formula & space group & case & measured & theory & remark & result \\
\hline
GaAl & Aem2 & (100) surface, 4.6 Å film & - & GGA-PBE & - & mean distance to the nearest neighbour 2.539 Å; distance between the film's outermost nuclei 2.656 Å; shortest distance between two atoms 2.539 Å \\
YSc4AlInN7 & Cm & - & - & GGA-PBEsol & - & calculated band gap 0.6 eV \\
PtHfS4 & P2/m, No. 10 & two-dimensional crystal, 1 layer & - & rev-vdW-DF2 & doubtful: the cell's symmetry or starting geometry may have kept it from a lower structure & cleavage energy 0.3 J/m² \\
filled skutterudite Os4CeP12 & - & point defect Ge_P, 1 in 24 & - & MACE-MPA-0 (machine-learned potential) & - & substitution energy 1.1 eV \\
NbO & Pm-3m & (110) surface, 10.9 Å film & - & SevenNet-0 (machine-learned potential) & - & surface energy 1.6 J/m² \\
ZrO2 & P42/nmc & N substituting for O, 1 in 16 & - & RPBE & doubtful: it includes the strain energy of another functional's geometry & substitution energy 5.1 eV \\
Al3ScO6 & Cm, No. 8 & neutral point defect V_Al (site 2 of 3), 30-atom cell & - & HSE03 & - & calculated widest gap near the Fermi level 4.181 eV; calculated gap between filled and empty levels 0.574 eV; net spin moment of the cell 3 μB; largest spin moment on one atom 0.760 μB \\
W5Mo2 & C2/m & - & - & optB88-vdW & - & density of states within about 0.2 eV of the Fermi level 0.528 states/eV per atom \\
TiHfPb2O6 & P4/mmm, No. 123 & - & - & r²SCAN & - & calculated band gap 2.8 eV \\
H2ZnSiO4 & Pm, No. 6 & point defect Al_Si, 1 in 4 & - & WC & doubtful: it includes the strain energy of another functional's geometry & substitution energy 0.4 eV \\
GaInSe2 & P6_3mc, No. 186 & two-dimensional crystal, 4 layers & - & optB86b-vdW & doubtful & electron affinity 4.6 eV \\
Al2Ga3In5Sb10 & Pm, No. 6 & - & - & PET-OMAD-S (machine-learned potential) & - & bulk modulus 44 GPa \\
lautite (CuAsS) & Pnma, No. 62 & - & - & vdW-DF-C09 & - & calculated band gap 0.0 eV \\
Ge2Se3S & P1, No. 1 & - & - & optB88-vdW & doubtful: it includes the strain energy of another functional's geometry & energy of formation -0.2 eV per atom \\
TiHfN2 & Pmmn, No. 59 & neutral point defect V_N (next to 2 Hf and 4 Ti), 32-atom cell, from the pure elements & - & PET-OMat-S (machine-learned potential) & - & defect formation energy 3.3 eV \\
Sn2SiGe3 & Cmc2_1, No. 36 & - & - & GFN1-xTB (tight binding) & - & longitudinal speed of sound in a polycrystal 4.564 km/s; transverse speed of sound in a polycrystal 2.296 km/s; elastic Debye temperature 258.2 K \\
Mg5SSe3Te & Imm2 & - & - & GGA-PBE & - & lattice constant a 4.279 Å; lattice constant b 4.281 Å; lattice constant c 29.99 Å; density 3.131 g/cm³; mean distance to the nearest neighbour 2.590 Å; shortest distance between two atoms 2.506 Å \\
lead(II) bromide (PbBr2) & P6_3mc, No. 186 & two-dimensional crystal, 3 layers & - & rev-vdW-DF2 & doubtful & electron affinity 4.5 eV \\
GaAlAsBi(11-20) surface & R3m, No. 160 & 10.8 Å film & - & PBE+D3(BJ) & - & electron affinity 4.2 eV \\
Zr3Si3N8 & R3 & - & - & r²SCAN & - & lattice constant a 9.242 Å; lattice constant c 6.717 Å \\
molybdenum mononitride (MoN) & P6_3/mmc, No. 194 & neutral point defect V_Mo (site 2 of 2), under -1% of biaxial strain in the (0001) plane, 32-atom cell, Mo-rich & - & PET-MAD-S 1.6 (machine-learned potential) & - & defect formation energy -0.1 eV \\
WCrTe4 & P-6m2 & neutral W-on-Te antisite (next to 3 Cr), 24-atom cell & - & rev-vdW-DF2 & - & density of states within about 0.4 eV of the Fermi level 0.386 states/eV per atom; spin polarisation near the Fermi level 22.95 %; net spin moment of the cell 4.784 μB; largest spin moment on one atom 2.206 μB \\
VCrF6 & R-3 & - & - & r²SCAN & - & largest spin moment on one atom 2.901 μB; energy of mixing from VF3 and CrF3 in the R-3c structure -4.866 meV/atom \\
SnTiSi2O8 & P3, No. 143 & - & - & optB86b-vdW & doubtful: it includes the strain energy of another functional's geometry & energy of formation -2.5 eV per atom \\
γ-GaSe & R3m & sheet, 3 layers & GaSe (R3m): band gap 3.5 eV (film, doped, 1 layer, 77 K, Scanning tunnelling spectroscopy) & PBE+D3(BJ) & - & calculated band gap 1.2 eV \\
platinum(II) sulfide (PtS) & P4_2/mmc, No. 131 & (101) surface, 12.1 Å film & - & GGA-PBEsol & - & electron affinity 4.9 eV \\
Sn2GeSe6 & P-31m, No. 162 & two-dimensional crystal, 1 layer & - & HSE06@PBE & - & ionization potential 6.3 eV \\
rock-salt zirconium nitride & Fm-3m, No. 225 & - & bulk modulus 248 GPa & GGA-PBE & - & bulk modulus 251 GPa \\
Ge3Si5 & Cm, No. 8 & point defect B_Si (site 3 of 5), 1 in 20 & - & DFT-LDA & - & calculated gap between filled and empty levels 0.000 eV \\
zirconium germanate (ZrGeO4) & P2_1/c, No. 14 & - & ZrGeO4 (I41/a): volume 10.41 Å³/atom (diffraction) & rigid-ion Morse (force field) & - & volume 10 Å³ per atom \\
InZnNiLu & F-43m, No. 216 & - & - & PET-OMat-S (machine-learned potential) & - & energy of formation -0.3 eV per atom \\
zinc-blende ZnSe(110) surface & - & 11.9 Å film & electron affinity 4.12 eV ((110) face, photoemission ionisation energy minus band gap) & GGA-PBEsol & - & electron affinity 4.0 eV \\